Relaxed structures from a DFT study of 2H-MoSe2 (P63/mmc) with Ti on 4.17% of the Mo sites (6.7×10²⁰ cm⁻³); bulk layered crystal, periodic array of neutral dopants, at the undoped r2SCAN+rVV10 lattice

They can include metastable forms, forms that only their symmetry keeps from distorting, and reference structures, such as a clean host or a free molecule. Many lattices were held, and may come from another functional.

A doped cell (23 Mo, 48 Se and 1 Ti atoms), relaxed in r2SCAN+rVV10 on the undoped crystal's lattice:
72
Lattice="9.916 -5.725 0 0 -11.45 0 0 0 -13.0926" pbc="T T T"
Se 3.331 -13.369 -11.484
Se 6.631 -13.368 -11.476
Se 1.68 -10.509 -11.459
Se 4.982 -10.509 -11.484
Se 8.269 -10.471 -11.483
Se 0.003 -7.606 -11.459
Se 3.292 -7.643 -11.476
Se 6.592 -7.644 -11.483
Se 4.941 -4.785 -11.483
Se 8.243 -4.784 -11.459
Se 1.655 -4.745 -11.484
Se 0.004 -1.888 -11.476
Mo 4.981 -12.415 -9.821
Mo 8.26 -12.362 -9.822
Mo 3.349 -9.557 -9.821
Ti 0.004 -9.542 -9.822
Mo 6.615 -9.541 -9.821
Mo 4.942 -6.69 -9.821
Mo 8.233 -6.705 -9.82
Mo 1.662 -6.636 -9.822
Mo 0.004 -3.793 -9.821
Mo 3.309 -3.816 -9.821
Mo 6.574 -3.832 -9.821
Mo 1.691 -0.98 -9.821
Se 3.331 -13.369 -8.158
Se 6.631 -13.368 -8.166
Se 1.679 -10.509 -8.183
Se 4.982 -10.509 -8.158
Se 8.269 -10.471 -8.159
Se 0.003 -7.606 -8.184
Se 3.291 -7.643 -8.166
Se 6.592 -7.644 -8.158
Se 4.941 -4.784 -8.158
Se 8.244 -4.784 -8.183
Se 1.655 -4.746 -8.159
Se 0.004 -1.888 -8.166
Se 1.653 -12.403 -4.935
Se 4.959 -12.404 -4.934
Se 8.265 -12.404 -4.935
Se 0 -9.541 -4.935
Se 3.304 -9.542 -4.935
Se 6.611 -9.541 -4.934
Se 1.651 -6.679 -4.935
Se 4.957 -6.679 -4.934
Se 8.263 -6.678 -4.935
Se 0 -3.816 -4.934
Se 3.305 -3.816 -4.933
Se 6.611 -3.817 -4.935
Mo 6.612 -13.359 -3.274
Mo 1.652 -10.496 -3.275
Mo 4.958 -10.496 -3.275
Mo 8.264 -10.496 -3.275
Mo 0 -7.633 -3.274
Mo 3.304 -7.634 -3.274
Mo 6.611 -7.633 -3.275
Mo 1.652 -4.771 -3.275
Mo 4.958 -4.771 -3.274
Mo 8.263 -4.771 -3.275
Mo 0 -1.907 -3.275
Mo 3.305 -1.908 -3.275
Se 1.653 -12.403 -1.614
Se 4.958 -12.404 -1.615
Se 8.264 -12.404 -1.614
Se 0 -9.542 -1.614
Se 3.304 -9.543 -1.614
Se 6.611 -9.541 -1.615
Se 1.651 -6.679 -1.614
Se 4.957 -6.679 -1.615
Se 8.263 -6.678 -1.614
Se 0 -3.816 -1.615
Se 3.305 -3.816 -1.615
Se 6.611 -3.817 -1.614
